Simulation summary

With r2SCAN meta-GGA, we obtain for Cs₂ScTa₃O₁₀ [Cm, No. 8] a mean atomic volume of 16.4 Å^3/atom.
With r2SCAN+rVV10, we obtain for PtIBr [Pc, No. 7] a mean atomic volume of 28.4 Å^3/atom.
With r2SCAN meta-GGA, we obtain for Zn3VSiN5 [P1] a mean atomic volume of 11.0 Å^3/atom.
With r2SCAN+rVV10, we obtain for TaOCl3 [P42/mnm] a mean atomic volume of 22.6 Å^3/atom.
Calculations on ZrNb₂B₆ [P6/mmm, No. 191] with DFT (PBE) yield a mean atomic volume of 9.6 Å^3/atom.
Calculations on RuReCl₇ [C2, No. 5] with r2SCAN+rVV10 yield a mean atomic volume of 25.9 Å^3/atom.
As measured, NaOH (P21/m) has a volume of 10.98 Å³/atom (diffraction). With r2SCAN+rVV10, we obtain for NaOH [P2₁3, No. 198] a mean atomic volume of 9.8 Å^3/atom.
Calculations on LiFeSiO₄ [Pc, No. 7] with DFT (PBE) yield a mean atomic volume of 12.7 Å^3/atom.
With r2SCAN meta-GGA, we obtain for KCoMo₂O₈ [P3̄m1, No. 164] a mean atomic volume of 15.5 Å^3/atom.
Experimentally, MgMoO4 (C2/m) has a volume of 13.23 Å³/atom (293 K, diffraction). Calculations on MgMoO₄ [F4̄3m, No. 216] with r2SCAN+U yield a mean atomic volume of 25.9 Å^3/atom.
With r2SCAN+rVV10, we obtain for Y₂HgSe₄ [Fd3̄m, No. 227] a mean atomic volume of 28.6 Å^3/atom.
With r2SCAN meta-GGA, we obtain for Hg₃MnTe₄ [P4̄3m, No. 215] a mean atomic volume of 34.5 Å^3/atom.
With r2SCAN+rVV10, we obtain for Y(NH₂)Te [Pnma, No. 62] a mean atomic volume of 16.8 Å^3/atom.
With r2SCAN meta-GGA, we obtain for TiMo₄RuAs₄ [P4/m, No. 83] a mean atomic volume of 15.8 Å^3/atom.
In experiments on BiScO3 (C2), the volume is 13.73 Å³/atom (diffraction). With r2SCAN+rVV10, we obtain for BiScO3 [R3c] a mean atomic volume of 13.5 Å^3/atom.
Experiment gives Na2Zn(SeO4)2·2H2O (P-1) a volume of 10.91 Å³/atom (diffraction). Calculations on Na₂Zn(SeO₄)₂·2H₂O [P1̄, No. 2] with r2SCAN+rVV10 yield a mean atomic volume of 10.5 Å^3/atom.